With r²SCAN+U, we obtain for PtNiCaO4 [Imma, #74] (remark: without LO-TO splitting) a maximum zone-center phonon frequency (no LO-TO splitting) of 648 cm⁻¹. With r²SCAN+rVV10, we obtain for AlPSe4 [P-42c, #112] (remark: without LO-TO splitting) a maximum zone-center phonon frequency (no LO-TO splitting) of 480 cm⁻¹. Calculations on ZrS2 [P63/mmc, #194] with r²SCAN+rVV10 (remark: has imaginary modes; without LO-TO splitting) yield a maximum zone-center phonon frequency (no LO-TO splitting) of 355 cm⁻¹. In experiments on ZrS2 (P-3m1), the highest zone-centre phonon is 335 cm⁻¹ (Raman at room temperature). Calculations on ZrPt2Ba3O9 [P63/mmc, #194] with DFT (r2SCAN) (remark: without LO-TO splitting) yield a maximum zone-center phonon frequency (no LO-TO splitting) of 810 cm⁻¹. With DFT (r2SCAN), we obtain for Pb3(SeO3)2I2 [C2/c] (remark: without LO-TO splitting) a maximum zone-center phonon frequency (no LO-TO splitting) of 801 cm⁻¹. With DFT (r2SCAN), we obtain for Ga3Ru [P42/mnm, #136] (remark: without LO-TO splitting) a maximum zone-center phonon frequency (no LO-TO splitting) of 315 cm⁻¹. Calculations on brannerite-type MgV2O6 [C2/m] with r²SCAN+rVV10 (remark: without LO-TO splitting) yield a maximum zone-center phonon frequency (no LO-TO splitting) of 1042 cm⁻¹. Experimentally, it has a highest zone-centre phonon of 922 cm⁻¹ (monoclinic brannerite-type, powder, 300 K, Raman). With DFT (r2SCAN), we obtain for olivine-type LuLiSiO4 (remark: without LO-TO splitting) a maximum zone-center phonon frequency (no LO-TO splitting) of 1049 cm⁻¹. Calculations on Ag5SbS4 [Cmc21, #36] with DFT (r2SCAN) (remark: without LO-TO splitting) yield a maximum zone-center phonon frequency (no LO-TO splitting) of 345 cm⁻¹. Calculations on Bi2ZnSr [I4/mmm, #139] with r²SCAN+rVV10 (remark: has imaginary modes; without LO-TO splitting) yield a maximum zone-center phonon frequency (no LO-TO splitting) of 166 cm⁻¹. Calculations on Sb2Te2O7 [C2/m] with r²SCAN+rVV10 (remark: has imaginary modes; without LO-TO splitting) yield a maximum zone-center phonon frequency (no LO-TO splitting) of 744 cm⁻¹. With r²SCAN+U, we obtain for WCrInO6 [P-31c, #163] (remark: without LO-TO splitting) a maximum zone-center phonon frequency (no LO-TO splitting) of 813 cm⁻¹. Calculations on Sc2C3N6 [R-3c, #167] with DFT (r2SCAN) (remark: without LO-TO splitting) yield a maximum zone-center phonon frequency (no LO-TO splitting) of 2275 cm⁻¹. With DFT (r2SCAN), we obtain for PtCuTeO6 [C2/c, #15] (remark: without LO-TO splitting) a maximum zone-center phonon frequency (no LO-TO splitting) of 671 cm⁻¹. With r²SCAN+rVV10, we obtain for vacancy-ordered double perovskite Cs2PtCl6 [Fm-3m] (remark: without LO-TO splitting) a maximum zone-center phonon frequency (no LO-TO splitting) of 333 cm⁻¹. As measured, Cs2PtCl6 (Fm-3m) has a highest zone-centre phonon of 335 cm⁻¹ (powder, Raman). With DFT (r2SCAN), we obtain for CuNaSe [P4/nmm, #129] (remark: without LO-TO splitting) a maximum zone-center phonon frequency (no LO-TO splitting) of 185 cm⁻¹. Calculations on KCaVO4 [Cmcm] with DFT (r2SCAN) (remark: without LO-TO splitting) yield a maximum zone-center phonon frequency (no LO-TO splitting) of 903 cm⁻¹. Calculations on YbCN3H3 [P63/m, #176] with DFT (r2SCAN) (remark: without LO-TO splitting) yield a maximum zone-center phonon frequency (no LO-TO splitting) of 3408 cm⁻¹. Calculations on TaSrAsO6 [P312, #149] with DFT (r2SCAN) (remark: without LO-TO splitting) yield a maximum zone-center phonon frequency (no LO-TO splitting) of 768 cm⁻¹. Calculations on Y6SbO12 [R-3, #148] with DFT (r2SCAN) (remark: without LO-TO splitting) yield a maximum zone-center phonon frequency (no LO-TO splitting) of 690 cm⁻¹. With r²SCAN+rVV10, we obtain for ordered CaSe0.8S0.2 [Immm, #71] (remark: without LO-TO splitting) a maximum zone-center phonon frequency (no LO-TO splitting) of 272 cm⁻¹. With DFT (r2SCAN), we obtain for Nb2AgBa3O9 [C2/m, #12] (remark: without LO-TO splitting) a maximum zone-center phonon frequency (no LO-TO splitting) of 803 cm⁻¹. Calculations on CoLaSrO4 [Cmcm, #63] with r²SCAN+U (remark: without LO-TO splitting) yield a maximum zone-center phonon frequency (no LO-TO splitting) of 767 cm⁻¹. With DFT (r2SCAN), we obtain for Rb2CN2 [C2/m, #12] (remark: without LO-TO splitting) a maximum zone-center phonon frequency (no LO-TO splitting) of 2000 cm⁻¹.